Calculated properties

AlN in P4$_2$/mnm by DFT-LDA → average volume per atom 11 Å³ per atom; vs experimental value: AlN (P63mc): volume = 10.43 Å³/atom (diffraction)
TaW$_2$ in Fd$\bar{3}$m by AM05 → average volume per atom 17 Å³ per atom
In$_2$GaBSb$_3$P in Pmm2 by PET-OMAD-S (machine-learned potential) → average volume per atom 26 Å³ per atom
Bi$_2$S$_2$Se in R$\bar{3}$m by r2SCAN+D3(BJ) → average volume per atom 27 Å³ per atom
Mg4RhPd2Au in R-3m, +1% uniaxial strain along [0001] by PET-MAD-S 1.6 (machine-learned potential) → average volume per atom 16 Å³ per atom
MoWSe$_3$Te in P3m1 by rVV10 → average volume per atom 23 Å³ per atom
GaAl$_3$PAs$_3$ in Amm2 by DFT (PBEsol) → average volume per atom 22 Å³ per atom
Ti$_2$VSi$_2$ in P4/mbm, uniaxial strain ε = -1% along [110] by MACE-MPA-0 (machine-learned potential) → average volume per atom 15 Å³ per atom
Hf3ZrS8 in C2/m by DFT (PBEsol) → average volume per atom 22 Å³ per atom
PdNi$_2$Ga in P4/mmm, biaxially strained by -0.8% in the (110) plane by PET-OMat-S (machine-learned potential) → average volume per atom 13 Å³ per atom
Sn$_2$GeSiO$_6$ in R3 by rVV10 → average volume per atom 15 Å³ per atom
LiRhSe$_2$ in P$\bar{3}$m1 by DFT (r2SCAN) → average volume per atom 18 Å³ per atom
ordered Ge$_{0.4}$Sn$_{0.6}$ in R3m, biaxially strained by +1.5% in the (0001) plane by DFT-LDA → average volume per atom 29 Å³ per atom
MnFeSe$_2$ in P$\bar{4}$m2 by DFT-LDA → average volume per atom 17 Å³ per atom
AlGa$_3$TeSe$_2$S in Pm by r2SCAN+D3(BJ) → average volume per atom 26 Å³ per atom
RbK3N4F2 in Cm, at 10 GPa by DFT-LDA → average volume per atom 14 Å³ per atom
BiTeF in P6$_3$mc, biaxially strained by -2% in the (0001) plane by DFT (r2SCAN) → average volume per atom 27 Å³ per atom
CaZnBr$_2$ in R$\bar{3}$m by DFT (PBEsol) (remark: doubtful: two programs disagree under PBEsol) → average volume per atom 34 Å³ per atom
ordered Si$_{0.5}$Ge$_{0.5}$ in P$\bar{6}$m2, biaxially strained by -0.5% in the (0001) plane by GFN1-xTB (tight binding) → average volume per atom 23 Å³ per atom
MgGeP2 in P-4m2, -0.5% uniaxial strain along [100] by DFT (PBEsol) → average volume per atom 22 Å³ per atom
Ca2Ti2SnSiO10 in C2, +0.75% biaxial strain in the (010) plane by PET-OMAD-S (machine-learned potential) → average volume per atom 12 Å³ per atom
CsKH$_4$N$_2$ in Pm by DFT (PBEsol) → average volume per atom 16 Å³ per atom
Pd$_4$Ni in I4/mmm, uniaxial strain ε = -2% along [110] by DFT (PBEsol) → average volume per atom 14 Å³ per atom
KNaNb$_2$O$_6$ in Pm, biaxially strained by -2.25% in the (001) plane by SevenNet-0 (machine-learned potential) → average volume per atom 13 Å³ per atom
YAgTeSe in Cmm2 by DFT (r2SCAN) → average volume per atom 27 Å³ per atom
La$_6$Te$_4$SO in C2/m by MACE-MPA-0 (machine-learned potential) → average volume per atom 29 Å³ per atom
K$_2$SnNbO$_6$ in Fm$\bar{3}$m by SCAN → average volume per atom 13 Å³ per atom
C$_2$BrNO in P$\bar{1}$, at 1.5 GPa by rVV10 → average volume per atom 16 Å³ per atom
Li$_2$YLuSeS$_3$ in Pm by DFT (r2SCAN) → average volume per atom 21 Å³ per atom
NaMoO$_2$ in R$\bar{3}$m by DFT-LDA → average volume per atom 10 Å³ per atom
Zn$_2$Sc$_2$Zr in I4/mmm by TM → average volume per atom 19 Å³ per atom
PtPd$_2$Cu in P4/mmm by r2SCAN-L → average volume per atom 15 Å³ per atom